DFT results

Zr8Ti2Sb7 (space group Pnnm) was studied in r²SCAN, from the Fermi surface, where its directionally averaged Drude plasma energy equals 1.78 eV.
V3Fe3C (space group Fd-3m) was studied in r²SCAN, from the Fermi surface, where its directionally averaged Drude plasma energy equals 2.19 eV.
lutetium dodecaboride (space group Fm-3m) was studied in r²SCAN, from the Fermi surface, where its directionally averaged Drude plasma energy equals 5.42 eV. Experimentally, it has a plasma energy of 4.9 eV (fit to optical spectra).
Sr2Hg2Te (space group R-3m) was studied in r²SCAN+rVV10, from the Fermi surface, where its directionally averaged Drude plasma energy equals 2.98 eV.
Within r²SCAN, from the Fermi surface, CsPb7 (space group R-3m) is found to have a directionally averaged Drude plasma energy of 3.25 eV.
Sc3Ru3SiAs2 (space group P-62m) was studied in r²SCAN, from the Fermi surface, where its directionally averaged Drude plasma energy equals 3.73 eV.
CaScO2 (space group R-3m) was studied in r²SCAN, from the Fermi surface, where its directionally averaged Drude plasma energy equals 5.01 eV.
Within r²SCAN, from the Fermi surface, LiW4O8 (space group P-4) is found to have a directionally averaged Drude plasma energy of 4.20 eV.
Sr2Pd3P3 (space group Immm) was studied in r²SCAN, from the Fermi surface, where its directionally averaged Drude plasma energy equals 3.09 eV.
Within r²SCAN+rVV10, from the Fermi surface, rock-salt thorium monoantimonide is found to have a directionally averaged Drude plasma energy of 4.93 eV.
PbTaSe2 (space group P-6m2) was studied in r²SCAN+rVV10, from the Fermi surface, where its directionally averaged Drude plasma energy equals 4.33 eV.
Hf6CoAl2 (space group P-62m) was studied in r²SCAN, from the Fermi surface, where its directionally averaged Drude plasma energy equals 3.60 eV.